Calculations on V2S3Se (Pm) with PBEsol+SOC yield a magnetic moment per atom of 0.25 μB per atom. Calculations on InNi3 (Pm-3m) (uniaxial strain ε = -2.4% along [001]) with r2SCAN (remark: without LO-TO splitting) yield an ω_max(Γ) of 263 cm^-1. Calculations on Al4AsSb3 (Pmm2) with PET-OMat-S (machine-learned potential) yield a lowest optical-branch frequency at the BZ center (negative for an imaginary mode) of 59.38 cm^-1. Calculations on HgTa5 (P4/mmm) (lattice fixed to that of Zr5Hg) with PBEsol yield an electronic DOS in a window of about ±0.2 eV centered on the Fermi energy of 1.135 states/eV per atom. With HSE06, we obtain for Ta3Si (I4/mmm) (on the lattice of Zr3Si) an electronic DOS in a window of about ±0.2 eV centered on the Fermi energy of 0.905 states/eV per atom and an average Fermi velocity of 3.213 10⁵ m/s. Calculations on Rb2CdCl2Br2 (I4/mmm) with SOGGA (remark: doubtful) yield a directionally averaged hole effective mass (harmonic mean) of 5.344 m₀. Calculations on SnGe5 (P-4m2) with PBEsol yield an electronic DOS in a window of about ±0.4 eV centered on the Fermi energy of 0.079 states/eV per atom. When CaMoO4 (I41/a) is measured, the band gap is 4.76 eV (single crystal, optical absorption edge). With evGW0@PBEsol, we obtain for calcium molybdate (P2/c) a calculated electronic band gap of 5.25 eV. Calculations on Cd3Be2S4Se (R3m) with SG4 yield an effective mass of electrons of 0.16 m₀. With MACE-MPA-0 (machine-learned potential), we obtain for Zn5S2Se2Te (R3m) (under biaxial strain of -1.5% in the (10-10) plane) a lowest optical-branch frequency at the BZ center (negative for an imaginary mode) of 30.34 cm^-1. With HSE06+D3(BJ), we obtain for Y4Ge2BrCl3 (Cm) a directionally averaged hole effective mass (harmonic mean) of 0.534 m₀ and an Y2GeCl2–Y2GeBr2 mixing energy (P-3m1 endmembers as reference) of 1.868 meV per atom. Calculations on tantalum arsenide (I41md) (at 8 GPa) with PBEsol yield a (V − V_0)/V_0 of -3.836 %.